Simulation summary

Task: estimate the r2SCAN+rVV10 result for Ti2ZrMoSe8 (#12) ((100) plane strained biaxially by +3%).
Answer: atomic volume 23.5 Å^3/atom

Q: What does PBEsol give for RhCo2Ni8 (#12)?
A: The shortest Ni nearest-neighbour distance is 2.413 angstrom and the longest Ni–neighbour distance in the first coordination sphere is 2.552 angstrom.

Task: estimate the rSCAN result for BaCa2Ag3O6 (#12) (using the BaSr2Ag3O6 cell parameters).
Answer: computed band gap 0.00 eV

Task: estimate the HSE06 result for Ge2Sn3C3 (#6) (uniaxial [100] strain of -0.75%).
Answer: density of states N(E) averaged over approximately EF ± 0.2 eV 0.019 states/eV per atom

Task: estimate the r2SCAN result for TlIBr6 (#2).
Answer: atomic volume 37.6 Å^3/atom

Q: What does MACE-MPA-0 (machine-learned potential) give for Ruddlesden–Popper Sr3Ti2O7 (#139)?
A: The atomic volume is 13.3 Å^3/atom.
In the lab, it shows a volume of 12.92 Å³/atom (diffraction).

Task: estimate the QSGW result for PbPtO4 (P2/m) (on the lattice of SnPtO4).
Answer: computed direct band gap 2.474 eV

Task: estimate the HSE06 result for Ta2WVSe8 (#156) (using the Ta2WVS8 cell parameters).
Answer: maximum spin magnetic moment on a single atom 1.213 Bohr magnetons

Task: estimate the PBEsol result for Na2ScPSe2S2 (#10).
Answer: electron effective mass 0.25 m_e

Task: estimate the GFN1-xTB (tight binding) result for HfPd8 (#139) (+3% strain along the [001] axis, no transverse cell relaxation).
Answer: ΔE vs. the undeformed cell 7.355 meV atom⁻¹ and uniaxial stress σ (positive in tension) 4.371 GPa

Task: estimate the MACE-MPA-0 (machine-learned potential) result for Cu4CoAl5 (P4/mmm).
Answer: atomic volume 12.8 Å^3/atom

Task: estimate the MS2 result for AuAlSnSe4 (I-4).
Answer: electron effective mass 0.13 m_e

Task: estimate the PET-OMat-S (machine-learned potential) result for Hf2B3C (Imm2) (-1% uniaxial strain along [010]).
Answer: atomic volume 9.6 Å^3/atom

Q: What does HSE06 give for sodium ferrate(V) (#139) (remark: not the ground state)?
A: The formation energy per atom is -1.20 eV atom⁻¹.

Task: estimate the r2SCAN result for VW3O8 (Pmmn).
Answer: density 9.342 g/cm^3, average nearest-neighbour interatomic distance 1.954 angstrom, cell parameter a 6.814 angstrom, b-axis length 6.843 angstrom and unit cell dimension c 5.569 angstrom

Q: What does GFN1-xTB (tight binding) give for ordered Mo0.25W0.75Se1.75Te0.25 (#156)?
A: The atomic volume is 18.9 Å^3/atom.